Simulation summary

Compound	Space group	System	Theory	Remark	Result	lab value
rutile germanium dioxide	-	(110) surface, 6.3 Å film	PBEsol	-	surface energy 0.89 J/m²	-
germanium	-	(110) surface, 8.0 Å film, hydrogen-capped	PBEsol	-	electron affinity 3.52 eV	-
GaIn5Te4Se2	-	2D sheet	SCAN	doubtful: it includes the strain energy of another functional's geometry	energy of mixing from In5GaSe6 and In5GaTe6 as such sheets 3.276 meV/atom	-
tetragonal Sc4AlN5	I4/m	O-on-N substitution (O_N) (next to 2 Al and 4 Sc), 1 in 15	MACE-MPA-0 (machine-learned potential)	-	substitution energy -3.50 eV	-
rhombohedral Ti2CO	R-3m	(11-20) surface, 4.5 Å film	LDA	-	work function 3.63 eV	-
Fe3Pt	-	thin (111)-oriented layer, about 8 Å thick, with Ni for the outermost Pt	r²SCAN	-	net moment 2.34 μB per atom	-
AuLiTe4	P2/c	(010) surface, 13.1 Å film	PBE+D3(BJ)	-	ionization potential 4.10 eV	-
LaIn3	Pm-3m	(111) surface, 8.2 Å film	PBE	-	calculated band gap 0.00 eV	bulk LaIn3 (AuCu3 type, Pm-3m): band gap = 0 eV (a metal, no gap)
orthorhombic Co2MoTiSi2	Pmc2_1	-	PET-OMat-S (machine-learned potential)	-	bulk modulus 208 GPa	-
tetragonal ZnCd2Te3	I-4m2	-	revPBE+D3(BJ)	doubtful: it includes the strain energy of another functional's geometry	energy of formation -0.20 eV per atom	-
rhombohedral zinc sulfide	R3m	-	PET-MAD-S 1.6 (machine-learned potential)	-	volume 19.6 Å³ per atom	ZnS (4-layer polytype, P63mc): volume = 19.81 Å³/atom (diffraction)
monoclinic Zn2CdSTe2	Cm	neutral S vacancy (V_S), 36-atom cell, from the pure elements	r²SCAN	-	defect formation energy 3.24 eV	-
tetragonal HfZr2GeO8	I-4	N-on-O substitution (N_O) (3-fold site), 1 in 16	PBE	doubtful: it includes the strain energy of another functional's geometry	substitution energy 5.25 eV	-
orthorhombic PtZrSi	Pnma	(001) surface, 18.8 Å film	SCAN	-	work function 3.96 eV	-
orthorhombic AlCu2Co2	Imm2	(110) surface, 4.1 Å film	PBEsol	-	density of states within about 0.2 eV of the Fermi level 0.774 states/eV per atom; spin polarisation near the Fermi level -46.15 %; largest spin moment on one atom 1.622 μB	-
titanium dioxide-II	Pbcn	(010) surface, 8.4 Å film	PBE	-	electron affinity 4.52 eV	TiO2 (phase not stated): electron affinity = 4.1 eV (from conduction band minimum versus vacuum)
monoclinic WSSe	Cm	2D sheet, 3 layers	PBE+D3(BJ)	-	mean distance to the nearest neighbour 2.448 Å; height between the outermost atoms 15.95 Å; mean spacing of the layers 6.274 Å	-
monoclinic Al4AsPSb2	Cm	-	PBE	-	mean distance from As to its 4 nearest neighbours 2.502 Å; mean distance from P to its 4 nearest neighbours 2.435 Å	-
Al4AsSb3	R3m	Sn substituting for Sb (site 3 of 3), under +3% of biaxial strain in the (0001) plane ({111} on the underlying cubic axes), 1 in 12	WC	-	calculated gap between filled and empty levels 0.000 eV	-
tetragonal AuScGe	P4/nmm	(100) surface, 11.9 Å film	PBE	-	work function 3.75 eV	-
tetragonal LaSi2NbO8	I-4m2	(100) surface, 3.4 Å film	PBEsol	-	electron affinity 5.36 eV	-
orthorhombic AlPdTiAs	Pmn2_1	-	PBE	-	density of states within about 0.2 eV of the Fermi level 0.629 states/eV per atom	-
WC-type niobium nitride	-	(11-20) surface, 7.4 Å film	LDA	-	density of states within about 0.2 eV of the Fermi level 0.590 states/eV per atom	-
monoclinic silver carbonate	P2_1/m	(001) surface, 4.9 Å film	SevenNet-0 (machine-learned potential)	-	surface energy 0.26 J/m²	-
Cs4Au7Sn2	R-3m	-	LAK	-	calculated band gap 0.00 eV	-
orthorhombic Hf2MgO5	Cmcm	(001) surface, 10.4 Å film	rSCAN	doubtful: it includes the strain energy of another functional's geometry	surface energy 1.94 J/m²	-
MoReS2Te2	Imm2	Bi substituting for Te (next to 1 Mo and 2 Re), 1 in 8	r²SCAN	-	lattice constant a 7.138 Å; lattice constant b 7.337 Å; lattice constant c 10.29 Å; mean distance from the doped site to its 3 nearest neighbours 2.932 Å; change in volume per atom 1.096 %	-
orthorhombic diindium pentatelluride	Cmc2_1	2D sheet, 1 layer	PBE+D3(BJ)	-	mean distance to the nearest neighbour 2.827 Å; height between the outermost atoms 4.168 Å; lattice constant a 4.312 Å; lattice constant b 16.34 Å	-
Ga4Al4As3Sb5	P1	neutral As-on-Al antisite (site 1 of 4), 32-atom cell, from the pure elements	PW91	doubtful: it includes the strain energy of another functional's geometry	defect formation energy 1.57 eV	-
monoclinic SnSi2Ge3	Cm	Sb-on-Ge substitution (Sb_Ge) (next to 2 Si and 2 Sn), under +2.4% of biaxial strain in the (001) plane, 1 in 15	LAK	doubtful: it includes the strain energy of another functional's geometry	substitution energy 0.89 eV	-
MgZnSe2	P3m1	neutral Mg vacancy (site 2 of 3), 36-atom cell	vdW-DF	doubtful: the moment doesn't fit the electron count, so bands are partly filled on this k-mesh	calculated widest gap near the Fermi level 1.671 eV; calculated gap between filled and empty levels 0.000 eV	-
In2TeSe	-	Br-on-Te substitution (Br_Te) in a sheet, 1 in 9	r²SCAN	-	calculated widest gap near the Fermi level 1.722 eV; calculated gap between filled and empty levels 0.000 eV	-